CrWSb₂ [P-6m2, No. 187] was studied in MACE-MPA-0 (machine-learned potential) (remark: not the ground state; doubtful: it relaxed to a cell whose proportions differ from the given one's by over 8%), where its lowest zone-center optical phonon frequency (negative if imaginary) equals 133.3 cm⁻¹.
Within PBE, ZrMo₂N₃ [P-3m1, No. 164] is found to have a V/N of 10.7 Å3/atom.
Al₂Ga₄P₃As₃ [Cm, No. 8] (+3% [010] uniaxial strain, lateral dimensions fixed) was studied in mBJ, where its calculated direct band gap equals 1.587 eV.
Al₆CuPt₂ [I4/mmm, No. 139] (-0.75% (001) biaxial strain) was studied in MACE-MPA-0 (machine-learned potential), where its E_strained − E_unstrained equals 0.736 meV atom⁻¹ and its mean in-plane stress (negative in compression) equals -0.925 GPa.
Within SCAN, FeO [Fm-3m] (started as I4/mmm) is found to have an electronic density of states near the Fermi level (within about 0.2 eV) of 0.580 states/eV per atom, a Fermi velocity averaged over the Fermi surface of 3.352 10⁵ m/s, a spin polarisation in the vicinity of the Fermi level of -99.92 % and a largest local magnetic moment (spin contribution) of 3.678 μB. Experiment gives it an ordered moment of 4.03 μB (for Fe, for the composition Fe₀.₉₉O, at 8 K, by neutron diffraction, on a powder).
Sc2InAlN4 [C2/m] (+0.8% uniaxial strain along [100]) was studied in PBEsol, where its E_strained − E_unstrained equals 0.777 meV atom⁻¹ and its σ (uniaxial, tension positive) equals 2.811 GPa.
Within PBEsol, MnCoPd3Ni3 [P-4m2] (-0.5% biaxial strain in the (001) plane) is found to have a (001) out-of-plane strain of 0.565 %.
Within revPBE, arsenopyrite (iron sulfarsenide) is found to have a calculated direct band gap of 0.952 eV. Measurements on it find a band gap of 0.78 eV.
Li₂AuF₃ [I4/mmm, No. 139] was studied in PBEsol, where its electronic density of states near the Fermi level (within about 0.2 eV) equals 0.123 states/eV per atom.
Ni₄Hf₃ [R-3, No. 148] was studied in PET-OMat-S (machine-learned potential), where its V/N equals 15.2 Å3/atom.
NbHfO₄ [P-4m2, No. 115] was studied in PBE, where its electronic density of states near the Fermi level (within about 0.2 eV) equals 0.658 states/eV per atom.
Within r²SCAN, NbSi [Cmmm, No. 65] is found to have a V/N of 15.7 Å3/atom.